First-principles data

| Compound | Symmetry | System | Theory | Calculated lowest direct band-gap energy E_dir [eV] | lab value |
|---|---|---|---|---|---|
| CdAlSbS (11-20) | R3m | 10.6 Å film | DFT-HSE06 | 1.840 | - |
| Rb2TeAt6 | I4/m | - | DFT-HSE06 | 1.891 | - |
| CeRu4Sn6 | I-42m | - | DFT-HSE06 | 0.353 | - |
| SrCaSi | F-43m | - | GLLB-SC | 1.438 | - |
| Cd2OS (110) | I-42d | 3.9 Å film | DFT-HSE06 | 2.939 | - |
| orthorhombic-I hafnium oxide | - | - | DFT-HSE06 | 6.146 | HfO2 (monoclinic, P21/c): smallest direct gap = 5.61 eV (powder, 300 K, diffuse reflectance) |
| Bi2S2Se (010) | Immm | 11.1 Å film | DFT-HSE06 | 1.641 | - |
| BaSn2Te3 | P-3m1 | (11-20) surface, 9.2 Å film | DFT-HSE06 | 1.784 | - |
| strontium indium oxide (Sr2In2O5) | - | film, in (100) orientation,, about 14 Å thick (on the ordered crystal's own axes), with Ca for the outermost Sr | HISS | 4.005 | - |
| RhSbS3 | P21/m | sheet, 1 layer | HSE06+D3(BJ) | 1.268 | - |
| lanthanum thallium sulfide (LaTl5S4) | C2/m | (110) slab, 8.1 Å film | HISS | 2.201 | - |
| pyrite-type ruthenium diselenide (001) | - | 9.0 Å film | HSE06@PBE | 1.417 | - |
| AgHS | Aem2 | two-dimensional crystal, 1 layer | evGW0@r2SCAN | 4.422 | - |
| magnesium mercury telluride (MgHg2Te3) | Cmc21 | (100) slab, 20.6 Å film | DFT-HSE06 | 1.504 | - |
| cesium lead bromide | Cmcm | - | HISS+SOC | 3.177 | - |
| potassium bismuth oxide (K3BiO4) | P-1 | (100) slab, 12.1 Å film | DFT-HSE06 | 2.822 | - |